D019 YMg3 (space group P6_3/mmc) was studied in DFT-r2SCAN, where its average volume per atom equals 25.1 Å³/atom.
Within MACE-MPA-0 (machine-learned potential), Sn4SiGe5 (space group Imm2) (-1% biaxial strain in the (010) plane) (remark: without LO-TO splitting) is found to have a highest Γ-point phonon frequency of 276 1/cm.
the Ta-Pb compound Ta2Pb (space group I4/mmm) (-3.6% biaxial strain parallel to (110)) was studied in DFT (LDA), where its density of states within about 0.2 eV of the Fermi energy equals 0.395 states/eV per atom, its mean magnitude of the group velocity on the Fermi surface equals 5.190 10⁵ m/s, its elastic strain energy equals 59.11 meV/atom and its mean biaxial stress (tension positive) equals -15.03 GPa.
luzonite-type In0.25Ga0.75P was studied in DFT-PBEsol, where its average volume per atom equals 21.3 Å³/atom.
Within DFT-PBEsol, Li6OSI2 (space group Fm-3m) is found to have an average volume per atom of 16.7 Å³/atom.
ordered ZnS0.8Se0.2 (space group R3m) was studied in DFT-PBEsol, where its bulk modulus B equals 76 GPa.
Ga4S4TeSe (space group Imm2) was studied in DFT-PBEsol, where its lowest zone-centre optic mode frequency (negative when imaginary) equals 49.06 1/cm, its average high-frequency dielectric constant equals 6.168 and its n_avg (long-wavelength limit, mean over directions) equals 2.483.
Within rMS-RPBEl, the Zn-Au-Sn compound ZnAu2Sn (space group Pm) (remark: doubtful: it includes the strain energy of another functional's geometry) is found to have an enthalpy of formation of -0.14 eV atom⁻¹.
the Ag-Al compound AgAl7 (space group Cmmm) was studied in DFT-PBEsol, where its room-temperature resistivity equals 6.1 micro-ohm cm.
Within DFT-HSE06, the yttrium scandium aluminum nitride Y2Sc2AlN5 (space group Immm) is found to have a theoretical E_g of 1.33 eV.
SiC (space group Imm2) (+1.5% biaxial strain parallel to (010)) was studied in Tersoff (force field) (remark: doubtful: it relaxed to a cell whose proportions differ from the given one's by over 8%), where its average volume per atom equals 10.5 Å³/atom. In the lab, unstrained SiC (24-layer polytype, R3m) shows a volume of 10.37 Å³/atom (diffraction).
Within DFT-HSE06, ordered Mg0.25Cd0.75O (space group P-43m) (remark: doubtful: it includes the strain energy of another functional's geometry) is found to have an enthalpy of formation of -1.44 eV atom⁻¹.
Ta5VCN5 (space group P3m1) was studied in DFT-PBEsol, where its bulk modulus B equals 345 GPa.
the gallium aluminum nitride Ga2AlN3 (space group P3m1) (external pressure of 5 GPa) was studied in DFT-r2SCAN, where its theoretical E_g (direct) equals 2.945 eV. When Ga2AlN3 (alloy, P63mc) is measured, the band gap is 4.09 eV (film, photoluminescence peak).
Mg2Hg4Se3S3 (space group P1) was studied in DFT-HSE06, where its enthalpy of formation equals -0.69 eV atom⁻¹.
the Ti-Ir-Ga compound Ti3Ir2Ga3 (space group P-62m) was studied in DFT-r2SCAN, where its average volume per atom equals 15.7 Å³/atom.
Within vdW-DF3-opt2, In5Ga2N3As4 (space group R3m) (remark: doubtful: it includes the strain energy of another functional's geometry) is found to have an enthalpy of formation of 0.07 eV atom⁻¹.
Within DFT-PBEsol, the lanthanum rhodium gallium germanide LaRh2GaGe (space group I4mm) is found to have an elastic modulus C33 of 179.0 GPa, an elastic modulus C44 of 67.04 GPa, a free-carrier plasma energy averaged over all directions of 4.344 eV, a free-carrier plasma energy in the ab plane of 3.314 eV, a Drude plasma energy ħω_p along the c axis of 5.887 eV and an orientationally averaged ρλ figure of merit of 14.34 10⁻¹⁶ Ω m².
Within WC, wurtzite BP (+1.5% biaxial strain parallel to (11-20)) is found to have an average volume per atom of 12.2 Å³/atom. Measurements on unstrained BP (F-43m) find a volume of 11.68 Å³/atom (diffraction).
TeS (space group P6_3mc) was studied in DFT-PBEsol (remark: doubtful), where its c equals 9.241 Å.
Within DFT (LDA), the magnesium cadmium telluride MgCd2Te3 (space group Cc) is found to have a theoretical E_g (direct) of 1.081 eV.
the Ca-Au-In compound CaAu2In (space group P4/mmm) was studied in DFT-HSE06, where its lowest zone-centre optic mode frequency (negative when imaginary) equals 31.74 1/cm.
Within DFT-HSE06, AlInGa2N2As2 (space group Pm) is found to have a theoretical E_g of 0.48 eV.
Within DFT-r2SCAN, Zr3Ti3Ge2As (space group P-62m) (-1% biaxial strain in the (0001) plane) is found to have a lowest zone-centre optic mode frequency (negative when imaginary) of 142.4 1/cm.
the Ti-Co compound TiCo5 (space group Cmmm) was studied in DFT-r2SCAN (remark: doubtful), where its density of states within about 0.2 eV of the Fermi energy equals 0.650 states/eV per atom, its electron spin polarization in an energy window around E_F equals -52.66 % and its highest spin moment of any atom equals 1.780 μ_B.
Within DFT-HSE06, ordered NdP0.5Sb0.5 (space group P4/mmm) (at the lattice parameters of La2PSb) is found to have a theoretical E_g of 0.00 eV.
Within MACE-MPA-0 (machine-learned potential), the barium silver tin sulfide BaAg2SnS4 (space group I222) (remark: without LO-TO splitting) is found to have a highest Γ-point phonon frequency of 322 1/cm.
Within DFT-HSE06, B2NP (space group P3m1) is found to have a theoretical E_g (direct) of 1.889 eV.
Within vdW-DF3-opt1, In3Al2As2Bi3 (space group Imm2) is found to have an enthalpy of formation of -0.03 eV atom⁻¹.
cinnabar-phase CdTe (ε_[1-100] = +1%, uniaxial) was studied in mBJ, where its theoretical E_g equals 1.00 eV. In experiments on unstrained CdTe (phase not stated), the band gap is 1.5 eV (bulk crystal).
the cesium calcium iridium hydride CsCaIrH6 (space group F-43m) was studied in DFT-PBEsol (remark: doubtful: two programs disagree under PBEsol), where its hole effective mass (harmonic mean over directions) equals 7.629 m_0 and its elastic modulus C44 equals -84.62 GPa.
the lithium barium oxide Li2BaO2 (space group P-3m1) was studied in BEEF-vdW (remark: doubtful), where its hole effective mass (harmonic mean over directions) equals 1.728 m_0.